At the PBE level, perovskite RbMnF3 (Pm-3m) (remark: not the ground state) shows a Voigt-Reuss-Hill Poisson ratio ν_VRH of 0.303, an isotropic aggregate VP of 4.870 km s⁻¹, a transverse wave speed cT in a polycrystalline solid of 2.589 km s⁻¹ and a ΘD (elastic) of 342.5 K. When RbMnF3 (Pm-3m) is measured, the Poisson's ratio is 0.284 (cubic perovskite, 300 K, Hill average of measured single-crystal elastic constants, ultrasonic pulse), the longitudinal speed of sound is 5.109 km/s (cubic perovskite, 295 K, Hill average of single-crystal elastic constants, ultrasonic pulse), the transverse speed of sound is 2.81 km/s (perovskite structure, polycrystal) and the Debye temperature is 376.7 K (perovskite (cubic), 300 K, from elastic constants, from room-temperature elastic constants, Hill average, ultrasonic pulse).

According to r2SCAN, AlMn3Mg2Se8 (R-3m, No. 166) has a DOS within ~0.4 eV of EF of 0.299 states/eV per atom, a spin polarization P close to the Fermi level of 99.82 % and a maximum local spin moment of 3.866 μ_B.

At the revPBE level, InFe4Hf2As (R-3m, No. 166) (remark: doubtful: it includes the strain energy of another functional's geometry) shows a ΔEf of -0.1 eV/atom.

At the PBEsol level, Pd2Pt2GeSi3 (Pm, No. 6) (ε_biax = +1% in the (001) plane) shows a lattice parameter along the a axis of 5.668 Å, a unit-cell edge length b of 3.597 Å, a c-axis lattice parameter of 5.968 Å, a ρ_calc of 10.37 g/cm³, a mean nearest-neighbour (NN) spacing of 2.443 Å and a shortest Pt nearest-neighbour distance of 2.425 Å.

At the PBE level, CuAu-ordered Ga2PAs (remark: doubtful) shows a static relative permittivity of 15.

According to PET-OMAD-S (machine-learned potential), NiSe (Fm-3m, No. 225) (ε_biax = +1.5% in the (001) plane) has a cell volume per atom of 15 Å³/atom. As measured, unstrained NiSe (P63/mmc) has a volume of 15.55 Å³/atom (diffraction).

At the GFN1-xTB (tight binding) level, SnGe (P63mc, No. 186) shows a shear modulus (VRH average) of 23.35 GPa, an E_VRH of 62.53 GPa, an elastic tensor component C11 of 97.57 GPa, an elastic tensor component C12 of 53.36 GPa, an elastic tensor component C13 of 40.55 GPa and an elastic tensor component C33 of 118.0 GPa.

According to GFN1-xTB (tight binding), zinc-blende GaAs (F-43m) (-1.5% biaxial strain in the (001) plane) (remark: without LO-TO splitting) has a highest optical phonon frequency at Γ of 219 cm^-1. In experiments on unstrained GaAs (F-43m), the highest zone-centre phonon is 268.2 cm⁻¹ (far-infrared ellipsometry).

According to r2SCAN, SnTiBa2O6 (Pmm2, No. 25) (remark: doubtful: it includes the strain energy of another functional's geometry) has a ΔEf of -2.9 eV/atom.

At the MACE-MPA-0 (machine-learned potential) level, BaCo2SbAsO8 (R3) shows a cell volume per atom of 15 Å³/atom.

At the r2SCAN level, AlGa2InSb4 (R3m, No. 160) (ε_biax = -1.5% in the (0001) plane) shows an energy relative to the unstrained structure of 5.065 meV/atom and an average in-plane stress (σxx + σyy)/2 (tensile > 0) of -1.778 GPa.

At the PBEsol level, Zn2Mg5O7 (R-3m, No. 166) (-2.25% uniaxial strain parallel to [11-20]) shows a me* of 0.33 m_e.

According to PBEsol, Y2O3 (P6/mmm) (remark: without LO-TO splitting) has a highest optical phonon frequency at Γ of 645 cm^-1. In the lab, Y2O3 (Ia-3) shows a highest zone-centre phonon of 592 cm⁻¹ (powder, Raman).

At the r2SCAN level, NiPdPt2Si4 (Pm, No. 6) (under 16 GPa) shows a DOS within ~0.2 eV of EF of 0.236 states/eV per atom.

According to rev-vdW-DF2, ZrTiS3Se (P3m1) has a cell volume per atom of 21 Å³/atom.

According to PBEsol, NbVLiO4 (P4322, No. 95) (remark: not the ground state) has a ρ_calc of 4.664 g/cm³, a mean nearest-neighbour (NN) spacing of 1.927 Å, a lattice parameter along the a axis of 5.976 Å, a c-axis lattice parameter of 8.565 Å and a V-site bond length averaged over the 6 nearest neighbours of 2.045 Å.

According to PBEsol, Nb2PbBaO6 (P4/mmm, No. 123) has a ΔEf of -2.5 eV/atom.

At the SevenNet-l3i5 (machine-learned potential) level, NbTaCuNaO6 (R3, No. 146) shows a minimum optical phonon frequency ω_min at the Γ point (imaginary modes negative) of 66.90 cm^-1.

At the LDA level, a nanosheet of ZrS2 shows an E_vac − E_CBM of 5.6 eV.

At the PBEsol level, BeS2 (Cccm, No. 66) shows a mh* (harmonic average over directions) of 0.237 m_e.

At the PBE level, ReCoCa2O6 (I4/m, No. 87) shows a maximum local spin moment of 2.308 μ_B.

According to PBE, Al3InN2P2 (Pm, No. 6) (remark: without LO-TO splitting) has a highest optical phonon frequency at Γ of 602 cm^-1.

According to PBEsol, Pt6MgCaO8 (Pm-3, No. 200) has a DOS within ~0.4 eV of EF of 0.201 states/eV per atom.

According to PET-OMAD-S (machine-learned potential), SnGeSi (P-3m1, No. 164) (-2.25% uniaxial strain parallel to [11-20]) has a cell volume per atom of 25 Å³/atom.

According to PET-MAD-S 1.6 (machine-learned potential), WTiCV (R3m) has a cell volume per atom of 13 Å³/atom.

According to EAM (force field), Cu4Ni3 (I4/mmm, No. 139) has an elastic tensor component C44 of 94.66 GPa, a Voigt-Reuss-Hill Poisson ratio ν_VRH of 0.325, an isotropic aggregate VP of 5.182 km s⁻¹, a transverse wave speed cT in a polycrystalline solid of 2.638 km s⁻¹ and a ΘD (elastic) of 389.4 K.

At the PBE level, Ba2Pd4PBi3 (P4mm, No. 99) shows a ΔEf of -0.6 eV/atom.

According to PBE, VCaCl5 (C2/c, No. 15) has a cell volume per atom of 25 Å³/atom.

At the r²SCAN+rVV10 level, SnHfSSe3 (P3m1, No. 156) shows a theoretical band-gap energy of 0.8 eV.

At the SCAN level, antiperovskite InSc3C shows a cell volume per atom of 19 Å³/atom.

At the rev-vdW-DF2 level, CaCu5-type Co5La (remark: doubtful: it includes the strain energy of another functional's geometry) shows a ΔEf of 0.0 eV/atom.

At the PBE level, VTaTi2Si4 (Pmm2, No. 25) shows a DOS within ~0.2 eV of EF of 0.528 states/eV per atom.